Computed values

Compound; Space group; System; Method; Remark; Result; measured
Rh4TiHf3Si4; Pm; -; HSE; -; energy of formation -1.2 eV/atom; -
C6Cl8O4; P-1; -; LDA; doubtful: it includes the strain energy of another functional's geometry; energy of formation -0.5 eV/atom; -
Fe4Pt3Pd; Pmmm; -; EAM (force field); -; lowest optical phonon at the zone centre (negative if imaginary) 83.19 cm⁻¹; -
Al4In2As3P3; P3m1; +0.75% biaxial strain in the (0001) plane; HSE; -; mean electron mass 0.35 m_e; -
trirutile Ta2ZnO6; -; -; vdW-DF2; doubtful: it includes the strain energy of another functional's geometry; energy of formation -2.8 eV/atom; -
ScF3; P63/mmc; -; HSE06+BSE; -; "binding energy of the lowest direct exciton 1.418 eV; energy of the lowest bright exciton 6.205 eV; refractive index at 589 nm with excitons 1.868"; ScF3 (Pm-3m): refractive index = 1.4 (single crystal, refractometry at 589 nm)
Li2InGaSe4; I-42m; -; SOGGA; -; "transverse speed of sound in a polycrystal 1.660 km/s; elastic Debye temperature 193.4 K"; -
Co2Ta; Fd-3m; -4.5% uniaxial strain along [111]; HSE; -; "density of states within about 0.2 eV of the Fermi level 0.490 states/eV per atom; spin polarisation near the Fermi level 21.81 %; largest spin moment on one atom 2.115 μB"; -
Ni9Pd2Co; I4/mmm; I4/mmm order with 67% unlike pairs; GGA-PBEsol; -; "density of states within about 0.4 eV of the Fermi level 1.438 states/eV per atom; spin polarisation near the Fermi level -64.63 %; largest spin moment on one atom 1.820 μB; energy relative to the P4/mmm order 9.382 meV/atom"; -
ZnPt2Ge2; P-3m1; at 8 GPa; r2SCAN+D3(BJ); -; volume 16 Å³/atom; -
Hf4TeS; Amm2; -; HSE; doubtful: it includes the strain energy of another functional's geometry; energy relative to the P-6m2 order with 0% unlike pairs 40.49 meV/atom; -
huntite-type Al3YB4O12; -; -; GGA-PBEsol; -; mean electron mass 1.97 m_e; -
Ti2AuNiCu2In2; P-4m2; -; HSE12s+SOC; -; density of states within about 0.2 eV of the Fermi level 0.239 states/eV per atom; -
RuMnCl6; C2/m; -; rev-vdW-DF2; -; volume 22 Å³/atom; -
Ag2SiS3; P21/c; +2% biaxial strain in the (001) plane; r²SCAN; -; volume 22 Å³/atom; -
YMn3Zn9; C2/m; -; HSE; not the ground state; calculated band gap 0.0 eV; -